Simulation summary

Calculations on ZnFeO2 in P4/mmm, no. 123 with LDA yield a volume of 9.5 Å³/atom.
With HSE06@PBE, we obtain for beta-GeBr4 a theoretical smallest direct gap of 4.236 eV.
Calculations on CdHgTe2 in P-4m2 (-2% uniaxial strain along [100]) with Stillinger-Weber (force field) yield an energy relative to the unstrained cell of 2.036 meV/atom and a uniaxial stress, positive in tension of -0.963 GPa.
Calculations on TaW3Si8 in Immm with PBEsol (remark: doubtful: the average over energy may be far from the value at the Fermi level itself, and can even change the other way) yield a density of states within about 0.4 eV of the Fermi level of 0.233 states/eV per atom.
With PET-MAD-S 1.6 (machine-learned potential), we obtain for Pb3SiGe4 in P-43m an energy of formation of 0.22 eV/atom.
Calculations on SmCo2Si in Pnma, no. 62 with PBE yield a volume of 15.6 Å³/atom.
Calculations on ZnSnPAs in Pmm2 (-1% uniaxial strain along [010]) with revPBE+D3(BJ) yield a volume of 23.2 Å³/atom.
With PBE, we obtain for PdNiGeSi in Pmn2_1, no. 31 a longest distance from Pd to its first shell of neighbours of 2.837 Å.
With WC, we obtain for ZnSiO3 in R32, no. 155 a mean electron mass of 0.31 m_e.
In experiments on unstrained Ni2In3 (P-3m1), the volume is 17.65 Å³/atom (diffraction). Calculations on Ni2In3 in P-3m1, no. 164 (+2% biaxial strain in the (0001) plane) with PET-OMat-S (machine-learned potential) yield a volume of 18.7 Å³/atom.
Calculations on Sb2S2Te in I4/mmm, no. 139 (at 2 GPa) with PET-OMat-S (machine-learned potential) (remark: without LO-TO splitting) yield a top optical phonon of 279 cm-1.
Experiment gives Ti2Sn (hP6, P63/mmc) at ambient pressure a = 4.65 Å. With PBEsol, we obtain for Ti2Sn in P6_3/mmc, no. 194 (at 5 GPa) a lattice constant a of 4.634 Å, a lattice constant c of 5.490 Å, a density of 6.974 g/cm³, a mean distance to the nearest neighbour of 2.699 Å, a shortest distance from Ti to its first shell of neighbours of 2.676 Å and a longest distance from Ti to its first shell of neighbours of 3.007 Å.
In the lab, GaAs (phase not stated) shows a band gap of 1.43 eV (near room temperature). With GW (G₀W₀@PBE), we obtain for wurtzite GaAs in P6_3mc, no. 186 a theoretical band gap of 0.58 eV.
With WC, we obtain for ordered Hf0.5Zr0.5Se2 in Cmmm, no. 65 (on the lattice of HfVSe4) a density of states within about 0.2 eV of the Fermi level of 0.105 states/eV per atom.
As measured, SnSe (Fm-3m) has a volume of 27.27 Å³/atom (diffraction). Calculations on SnSe in P4/nmm with LDA yield a volume of 25.4 Å³/atom.
With r2SCAN+D3(BJ), we obtain for InGaPSb in P3m1 (-2% biaxial strain in the (0001) plane) a theoretical band gap of 0.00 eV.